First-principles data

Calculations on CdPb4S4Se [R3m] with PBEsol yield a theoretical band gap of 0.36 eV. Calculations on LiBa4Ta3O12 [Im-3m, #229] with mBJ yield an onset of strong absorption (10 per μm) of 4.527 eV, a reflectance at 589 nm of 12.34 %, a refractive index at 589 nm of 2.083, an extinction coefficient at 589 nm of 0.000, a refractive index at 193 nm of 2.635 and an extinction coefficient at 193 nm of 1.250. Measurements on Ba3GeO (Pnma) find an optical gap of 0.58 eV (at an unstated temperature, by diffuse reflectance, on a polycrystal). Calculations on Ba3GeO [Pm-3m, #221] (in the Ba3SiO lattice) with AM05 yield a theoretical band gap of 0.00 eV. With PET-MAD-S 1.6 (machine-learned potential), we obtain for Mg4CdS3Se2 [R3m, #160] a shear modulus (Hill average) of 45.94 GPa, a Young's modulus (Hill average) of 114.1 GPa, an elastic constant C11 of 135.8 GPa, an elastic constant C12 of 42.01 GPa, an elastic constant C13 of 41.64 GPa and an elastic constant C33 of 139.4 GPa. With PBEsol, we obtain for MnPd3Ag4 [Immm, #71] (ferromagnetic order) a formation energy of -0.07 eV/atom. Calculations on a two-dimensional (2D) nanosheet of AgSbGa2S5 with PBEsol+D3(BJ) yield a theoretical band gap of 0.00 eV. Calculations on TlSe-type InGaSe2 (0.5 GPa) with HSE06 yield a volume of 25.8 Å³/atom. Calculations on Ti5Ta [P-62m, #189] ([0001] axis strained uniaxially by +2.4%) with HSE12s yield a volume of 17.6 Å³/atom. Calculations on C2H6Br5SeTa [Cmc21, #36] (4 GPa) with rVV10 (remark: without LO-TO splitting) yield a highest zone-center phonon frequency of 3112 cm-1. Calculations on Pb3Si5C6Ge2 [P3m1] with r2SCAN+rVV10 yield a volume of 15.9 Å³/atom. With PBEsol, we obtain for Co4MgIn3 [P4/mmm, #123] a volume of 14.2 Å³/atom. Calculations on BaCu4As2 [R-3m, #166] (+1.6% (0001) biaxial strain) with HSE06 yield a theoretical band gap of 0.00 eV. With HSE06, we obtain for WAs2 [C2/m] (+2.4% biaxial strain in the (100) plane, other dimensions held) a density of states within about 0.2 eV of the Fermi level of 0.252 states/eV per atom. Calculations on KLaTi2O6 [Fm-3m, #225] with B3LYP yield a theoretical band gap of 3.65 eV. Calculations on BaBiF6 [R-3m, #166] (4 GPa) with PBEsol+D3 yield a density of states within about 0.2 eV of the Fermi level of 0.414 states/eV per atom. With LDA, we obtain for xenon [P63/mmc, #194] a volume of 49.3 Å³/atom.